Cu1 In2 Li1 Se4 (I-4, no. 82) / r2SCAN+rVV10 / computed energy band gap: 0.8 eV [measured: Cu1 In2 Li1 Se4 (alloy, I-42d): band gap 1.5 eV]
Ba4 Nb2 O12 Tc1 (R3m, no. 160) / r²SCAN / electron DOS effective mass: 8.7 mₑ / effective density of states in the conduction band at 300 K: 6.4e+20 per cm³ / energy offset of the next same-spin conduction band: 0.00 eV / energy separation to the opposite-spin conduction band minimum: 0.33 eV / hole eff. mass: 8.5 mₑ / effective hole mass for density of states calculations: 7.8 mₑ